First-principles data

Crystal	Symmetry	System	Functional	Remark	Result	experiment
HfTi2Cr2N5	R3m	-	SevenNet-l3i5 (machine-learned potential)	-	VRH shear modulus G 39.09 GPa; isotropic Young's modulus in the Voigt–Reuss–Hill (VRH) scheme 110.1 GPa; C11 272.1 GPa; C12 175.4 GPa; C13 154.1 GPa; C33 292.7 GPa	-
Hg2STe	P-4m2	on the lattice of Cd2STe	PBEsol	doubtful	VRH shear modulus G 6.50 GPa; isotropic Young's modulus in the Voigt–Reuss–Hill (VRH) scheme 18.78 GPa; C11 80.66 GPa; C12 40.95 GPa; C13 52.34 GPa; C33 66.47 GPa	-
NbMo3	P2/m	-	PET-OMAD-S (machine-learned potential)	-	VRH shear modulus G 80.32 GPa; isotropic Young's modulus in the Voigt–Reuss–Hill (VRH) scheme 216.2 GPa; Poisson's ratio from the Hill-averaged bulk and shear moduli 0.346; longitudinal sound velocity vl (polycrystalline) 5.838 km s⁻¹; shear sound speed (polycrystalline) 2.834 km s⁻¹; Debye temperature (elastic) 377.8 K	-
K2BiNbO6	P4/mmm	-	SevenNet-0 (machine-learned potential)	-	VRH shear modulus G 78.56 GPa; isotropic Young's modulus in the Voigt–Reuss–Hill (VRH) scheme 189.9 GPa; C11 260.3 GPa; C12 36.42 GPa; C13 33.82 GPa; C33 250.1 GPa	-
Hg2SSe	P3m1	-	PBEsol	-	VRH shear modulus G 14.60 GPa; isotropic Young's modulus in the Voigt–Reuss–Hill (VRH) scheme 40.23 GPa; C11 75.32 GPa; C12 47.80 GPa; C13 39.63 GPa; C33 87.86 GPa	-
CdMgTe2	P3m1	-	PW91	-	VRH shear modulus G 11.52 GPa; isotropic Young's modulus in the Voigt–Reuss–Hill (VRH) scheme 31.26 GPa; C11 51.92 GPa; C12 32.19 GPa; C13 24.85 GPa	-
cubic perovskite CsCdBr3	-	-	LDA	-	VRH shear modulus G 15.66 GPa; isotropic Young's modulus in the Voigt–Reuss–Hill (VRH) scheme 40.71 GPa; C11 64.26 GPa; C12 18.71 GPa; C44 12.14 GPa	CsCdBr3 (P63/mmc): shear modulus 4.5 GPa (G44 = G55, approximate)
PbSiBi2	R3m	-	PET-MAD-S 1.6 (machine-learned potential)	-	VRH shear modulus G 5.89 GPa; isotropic Young's modulus in the Voigt–Reuss–Hill (VRH) scheme 16.62 GPa; C11 42.53 GPa; C12 33.14 GPa; C13 25.54 GPa; C33 34.12 GPa	-
Ba2AlTaO6	Fm-3m	started as R-3	LDA	-	VRH shear modulus G 112.6 GPa; isotropic Young's modulus in the Voigt–Reuss–Hill (VRH) scheme 282.4 GPa; C11 301.2 GPa; C12 136.0 GPa; C44 138.6 GPa	-
Ge3Si	Cm	-	GFN1-xTB (tight binding)	-	VRH shear modulus G 36.98 GPa; isotropic Young's modulus in the Voigt–Reuss–Hill (VRH) scheme 94.86 GPa; Poisson's ratio from the Hill-averaged bulk and shear moduli 0.283; empirical-model Hv 5.584 GPa; longitudinal sound velocity vl (polycrystalline) 5.326 km s⁻¹; shear sound speed (polycrystalline) 2.932 km s⁻¹	-
Cd3HgZn2Se6	Cm	-	Stillinger-Weber (force field)	-	VRH shear modulus G 28.61 GPa; isotropic Young's modulus in the Voigt–Reuss–Hill (VRH) scheme 73.69 GPa; Poisson's ratio from the Hill-averaged bulk and shear moduli 0.288; longitudinal sound velocity vl (polycrystalline) 3.976 km s⁻¹; shear sound speed (polycrystalline) 2.170 km s⁻¹; Debye temperature (elastic) 243.2 K	-
LiCuSi	P-62m	-	SevenNet-0 (machine-learned potential)	-	VRH shear modulus G 24.66 GPa; isotropic Young's modulus in the Voigt–Reuss–Hill (VRH) scheme 67.26 GPa; C11 122.3 GPa; C12 90.19 GPa; C13 58.60 GPa; C33 99.13 GPa	-
TaRuIrCo	Pmmm	-	PET-OMat-S (machine-learned potential)	-	VRH shear modulus G 142.4 GPa; isotropic Young's modulus in the Voigt–Reuss–Hill (VRH) scheme 362.2 GPa; Poisson's ratio from the Hill-averaged bulk and shear moduli 0.272; longitudinal sound velocity vl (polycrystalline) 5.370 km s⁻¹; shear sound speed (polycrystalline) 3.005 km s⁻¹; Debye temperature (elastic) 412.8 K	-
In3Sb2As	P3m1	-	PBE+D3(BJ)	doubtful	VRH shear modulus G 20.55 GPa; isotropic Young's modulus in the Voigt–Reuss–Hill (VRH) scheme 53.40 GPa; C11 76.33 GPa; C12 30.54 GPa; C13 25.71 GPa; C33 82.74 GPa	-
In4GaAs5	Imm2	-	PET-OMAD-S (machine-learned potential)	-	VRH shear modulus G 26.21 GPa; isotropic Young's modulus in the Voigt–Reuss–Hill (VRH) scheme 67.73 GPa; Poisson's ratio from the Hill-averaged bulk and shear moduli 0.292; empirical-model Hv 3.958 GPa; longitudinal sound velocity vl (polycrystalline) 4.015 km s⁻¹; shear sound speed (polycrystalline) 2.176 km s⁻¹	-
Mg2ZrTiO6	R3	-	SevenNet-0 (machine-learned potential)	-	VRH shear modulus G 64.98 GPa; isotropic Young's modulus in the Voigt–Reuss–Hill (VRH) scheme 170.0 GPa; C11 251.1 GPa; C12 119.3 GPa; C13 92.66 GPa; C33 225.2 GPa	-
Hf2WNbO8	Cmmm	-	PET-OMat-S (machine-learned potential)	-	VRH shear modulus G 83.98 GPa; isotropic Young's modulus in the Voigt–Reuss–Hill (VRH) scheme 221.3 GPa; Poisson's ratio from the Hill-averaged bulk and shear moduli 0.318; longitudinal sound velocity vl (polycrystalline) 6.164 km s⁻¹; shear sound speed (polycrystalline) 3.186 km s⁻¹; Debye temperature (elastic) 454.7 K	-
Al2PAs	P-4m2	on the lattice of Ga2PAs	GFN1-xTB (tight binding)	-	VRH shear modulus G 29.84 GPa; isotropic Young's modulus in the Voigt–Reuss–Hill (VRH) scheme 73.57 GPa; C11 91.12 GPa; C12 15.61 GPa; C13 31.19 GPa; C33 74.56 GPa	-
NdSe	Fm-3m	on the lattice of NdTe	MACE-MPA-0 (machine-learned potential)	-	VRH shear modulus G 15.80 GPa; isotropic Young's modulus in the Voigt–Reuss–Hill (VRH) scheme 39.93 GPa; C11 67.38 GPa; C12 8.53 GPa; C44 10.14 GPa; Poisson's ratio from the Hill-averaged bulk and shear moduli 0.264	-
wurtzite InP	P6_3mc	-	GFN1-xTB (tight binding)	-	VRH shear modulus G 25.55 GPa; isotropic Young's modulus in the Voigt–Reuss–Hill (VRH) scheme 68.07 GPa; C11 103.4 GPa; C12 51.91 GPa; C13 43.14 GPa; C33 126.5 GPa	InP (F-43m): shear modulus 34.3 GPa (isotropic average of measured elastic constants), Young's modulus 86 GPa
NbTe4	P4/mcc	-	PET-OMAD-S (machine-learned potential)	-	VRH shear modulus G 28.66 GPa; isotropic Young's modulus in the Voigt–Reuss–Hill (VRH) scheme 67.97 GPa; C11 95.37 GPa; C12 0.98 GPa; C13 13.63 GPa; C33 77.53 GPa	-
Ti3Nb3Ga2	Pmm2	-	PET-MAD-S 1.6 (machine-learned potential)	-	VRH shear modulus G 47.31 GPa; isotropic Young's modulus in the Voigt–Reuss–Hill (VRH) scheme 124.2 GPa	-
TiSiO4	F-43m	-	MACE-MPA-0+D3(BJ) (machine-learned potential)	-	VRH shear modulus G 25.99 GPa; isotropic Young's modulus in the Voigt–Reuss–Hill (VRH) scheme 72.10 GPa; C11 127.8 GPa; C12 95.70 GPa; C44 35.92 GPa; Poisson's ratio from the Hill-averaged bulk and shear moduli 0.387	-
HgInGaTe4	Aem2	-	PET-MAD-S 1.6+D3(BJ) (machine-learned potential)	-	VRH shear modulus G 16.54 GPa; isotropic Young's modulus in the Voigt–Reuss–Hill (VRH) scheme 41.88 GPa; largest normal-mode wavenumber at the simulation cell's Brillouin-zone center 217.1 cm^-1; energy difference ΔE with respect to the I-4 ordered configuration 15.60 meV/atom	-
CaBi2SnO6	R-3	-	SevenNet-l3i5 (machine-learned potential)	-	VRH shear modulus G 41.42 GPa; isotropic Young's modulus in the Voigt–Reuss–Hill (VRH) scheme 104.4 GPa; C11 145.9 GPa; C12 66.19 GPa; C13 29.65 GPa; C33 122.1 GPa	-
zinc-blende ZnS	F-43m	-	revPBE	-	VRH shear modulus G 32.29 GPa; isotropic Young's modulus in the Voigt–Reuss–Hill (VRH) scheme 83.01 GPa; C11 91.04 GPa; C12 51.17 GPa; C44 44.61 GPa	shear modulus 33 GPa (cubic, polycrystal, 293 K, isotropic average from single-crystal data), Young's modulus 74.5 GPa (Cleartran), C11 107.9 GPa (cubic, single crystal, 298 K), C12 65.3 GPa (cubic, 293 K), C44 43.6 GPa (sphalerite, single crystal, 298 K)
Co2PdNi	Pmmm	-	PET-OMat-S (machine-learned potential)	-	VRH shear modulus G 81.21 GPa; isotropic Young's modulus in the Voigt–Reuss–Hill (VRH) scheme 211.3 GPa; Poisson's ratio from the Hill-averaged bulk and shear moduli 0.301; longitudinal sound velocity vl (polycrystalline) 5.420 km s⁻¹; shear sound speed (polycrystalline) 2.893 km s⁻¹; Debye temperature (elastic) 419.0 K	-
HgZnSe2	P3m1	-	SevenNet-l3i5 (machine-learned potential)	-	VRH shear modulus G 15.80 GPa; isotropic Young's modulus in the Voigt–Reuss–Hill (VRH) scheme 42.64 GPa; C11 65.83 GPa; C12 38.20 GPa; C13 32.34 GPa; C33 89.68 GPa	-
GaTaC2	P3m1	-	PET-OMAD-S (machine-learned potential)	-	VRH shear modulus G 50.61 GPa; isotropic Young's modulus in the Voigt–Reuss–Hill (VRH) scheme 137.3 GPa; C11 258.8 GPa; C12 142.2 GPa; C13 103.0 GPa; C33 232.1 GPa	-
VC	Fm-3m	on the lattice of TiC	PET-OMat-S (machine-learned potential)	-	VRH shear modulus G 136.4 GPa; isotropic Young's modulus in the Voigt–Reuss–Hill (VRH) scheme 324.9 GPa; C11 316.7 GPa; C12 104.4 GPa; C44 161.3 GPa; Poisson's ratio from the Hill-averaged bulk and shear moduli 0.191	unstrained VC (Fm-3m): shear modulus 157 GPa (298 K), Young's modulus 422 GPa, Poisson's ratio 0.22 (298 K)
L12 NbZn3	Pm-3m	-	MACE-MPA-0 (machine-learned potential)	-	VRH shear modulus G 88.23 GPa; isotropic Young's modulus in the Voigt–Reuss–Hill (VRH) scheme 225.3 GPa; C11 245.9 GPa; C12 129.6 GPa; C44 116.7 GPa; Poisson's ratio from the Hill-averaged bulk and shear moduli 0.277	-
InAlO3	C2/m	-	MACE-MPA-0+D3(BJ) (machine-learned potential)	-	VRH shear modulus G 65.71 GPa; isotropic Young's modulus in the Voigt–Reuss–Hill (VRH) scheme 171.8 GPa; Poisson's ratio from the Hill-averaged bulk and shear moduli 0.307; longitudinal sound velocity vl (polycrystalline) 6.693 km s⁻¹; shear sound speed (polycrystalline) 3.530 km s⁻¹; Debye temperature (elastic) 513.9 K	-